orthorhombic Ca<sub>2</sub>Ge | r2SCAN meta-GGA | mean atomic volume: 27.9 A^3/atom [experiment: Ca2Ge (P63mc): volume 31.39 Å³/atom (diffraction)]
Heusler Ni<sub>2</sub>ZnGe, neutral Ni vacancy, periodic cell with 32 atoms | r2SCAN meta-GGA | density of states within about 0.4 eV of the Fermi energy: 0.480 states/eV per atom
monoclinic ordered In<sub>0.25</sub>Ga<sub>0.75</sub>P(0 1 0) surface in Cm, 9.8 Å thin film | DFT (PBEsol) | mean nearest-neighbour (NN) spacing: 2.359 angstrom | vertical distance between the film's topmost and bottommost nuclei: 8.540 angstrom | min. internuclear distance: 2.311 angstrom
monoclinic C6 Nb2 Ta5 W1 in Pm | DFT (PBEsol) | density of states within about 0.4 eV of the Fermi energy: 0.324 states/eV per atom | ΔE<sub>mix</sub> vs. R3m Ta<sub>3</sub>NbC<sub>3</sub> and R3m W<sub>3</sub>NbC<sub>3</sub>: 22.23 meV atom⁻¹
hexagonal Li3 N1 in P6/mmm, C-for-N substitution, (0001)-oriented, in-plane biaxial strain of +1%, 1 of 8 sites doped | DFT (PBE) | total magnetization of the cell: 1 μB | largest local magnetic moment (spin contribution): 0.390 μB
Y2O3 in R-3c, (0001) surface, 10.0 Å film | DFT-LDA | EA: 1.40 eV [experiment: Y2O3 (Ia-3): electron affinity 1.84 eV]
In3PAsSb in Cm, (010) surface, 6.5 Å film | PET-MAD-S 1.6 (machine-learned potential) | surface energy: 0.60 J/m2
tetragonal As1 Cu1 P1 Y1 in P4/nmm | DFT (PBEsol) (remark: without LO-TO splitting) | highest Γ-point phonon frequency: 308 cm^-1